Benchmark for tetragonal PbVO3

Lattice constant a. Calculations give 3.8 Å with rev-vdW-DF2, 3.786 Å with DFT-r2SCAN and 3.751 Å with DFT-PBEsol. Experiment gives 3.8 Å (tetragonal), 3.798 Å (single crystal, single-crystal X-ray diffraction), 3.804 Å (300 K, diffraction) and 3.8 Å (layered tetragonal perovskite, powder, diffraction).

Volume. Calculations give 13.19 Å³/atom with r²SCAN+rVV10, 14.09 Å³/atom with DFT-HSE06, 14.91 Å³/atom with MACE-MPA-0 (machine-learned potential), 13.67 Å³/atom with DFT-r2SCAN, 13.22 Å³/atom with r²SCAN+U+rVV10, 13.28 Å³/atom with DFT-PBEsol, 13.7 Å³/atom with r²SCAN+U, 14.49 Å³/atom with DFT-PBE, 13.5 Å³/atom with rev-vdW-DF2, 14.55 Å³/atom with PET-OMat-S (machine-learned potential) and 13.62 Å³/atom with r²SCANh. Experiment gives 13.45 Å³/atom (90 K, diffraction).